r²SCAN predicts that tetragonal Ni2Pt2SnSi [P4mm, #99] has a principal EFG component Vzz at the Ni site of -2.41 ×10²¹ V/m², a Ni quadrupolar asymmetry parameter ηQ of 0.93, an absolute value of the nuclear quadrupole coupling constant of nickel of 9.45 MHz, a highest ν_NQR(Ni) of 5.36 MHz, a principal EFG component Vzz at the Sn site of -7.57 ×10²¹ V/m² and a Sn quadrupolar asymmetry parameter ηQ of 0.00.
r²SCAN gives monoclinic NaCoTiSe3 [P2_1/m, #11] a principal EFG component Vzz at the Na site of 0.58 ×10²¹ V/m², a Na quadrupolar asymmetry parameter ηQ of 0.13, an absolute value of the nuclear quadrupole coupling constant of sodium of 1.45 MHz, a highest ν_NQR(Na) of 0.725 MHz, a principal EFG component Vzz at the Co site of 2.52 ×10²¹ V/m² and a Co quadrupolar asymmetry parameter ηQ of 0.72.
r2SCAN+rVV10 predicts that tetragonal AgPbOBr [P4/nmm, #129] has a principal EFG component Vzz at the Ag site of 1.67 ×10²¹ V/m², an Ag quadrupolar asymmetry parameter ηQ of 0.00, a principal EFG component Vzz at the Pb site of -28.9 ×10²¹ V/m², a Pb quadrupolar asymmetry parameter ηQ of 0.00, a principal EFG component Vzz at the O site of 1.03 ×10²¹ V/m² and an O quadrupolar asymmetry parameter ηQ of 0.00.
r2SCAN+rVV10 predicts that BiBrCl4 [C2/c] has a principal EFG component Vzz at the Bi site of 12.3 ×10²¹ V/m², a Bi quadrupolar asymmetry parameter ηQ of 0.07, an absolute value of the nuclear quadrupole coupling constant of bismuth of 125 MHz, a highest ν_NQR(Bi) of 20.9 MHz, a principal EFG component Vzz at the Br site of 122 ×10²¹ V/m² and a Br quadrupolar asymmetry parameter ηQ of 0.01.
r²SCAN predicts that Y5BiS4 [C2/m] has a principal EFG component Vzz at the Bi site of -3.53 ×10²¹ V/m², a Bi quadrupolar asymmetry parameter ηQ of 0.84, an absolute value of the nuclear quadrupole coupling constant of bismuth of 36.0 MHz and a highest ν_NQR(Bi) of 5.64 MHz.
As measured, BN (P63/mmc) has a quadrupole coupling of 2.922 MHz (for B, for ¹¹B, at room temperature, by nuclear quadrupole resonance, on a flake about 30 nm thick). r2SCAN+rVV10 predicts that orthorhombic boron nitride [Fmm2, #42] has a principal EFG component Vzz at the B site of 2.93 ×10²¹ V/m², a B quadrupolar asymmetry parameter ηQ of 0.00, an absolute value of the nuclear quadrupole coupling constant of boron of 2.87 MHz, a highest ν_NQR(B) of 1.44 MHz, a principal EFG component Vzz at the N site of -0.21 ×10²¹ V/m² and a N quadrupolar asymmetry parameter ηQ of 0.05.
r²SCAN gives orthorhombic Y3ZnGe2 [Pnma, #62] a principal EFG component Vzz at the Zn site of -1.08 ×10²¹ V/m², a Zn quadrupolar asymmetry parameter ηQ of 0.93, an absolute value of the nuclear quadrupole coupling constant of zinc of 3.18 MHz and a highest ν_NQR(Zn) of 0.851 MHz.
r²SCAN gives BaIn2GaGe [Imm2] a principal EFG component Vzz at the Ba site of -2.39 ×10²¹ V/m², a Ba quadrupolar asymmetry parameter ηQ of 0.80, an absolute value of the nuclear quadrupole coupling constant of barium of 13.6 MHz, a highest ν_NQR(Ba) of 7.52 MHz, a principal EFG component Vzz at the Ga site of -5.02 ×10²¹ V/m² and a Ga quadrupolar asymmetry parameter ηQ of 0.92.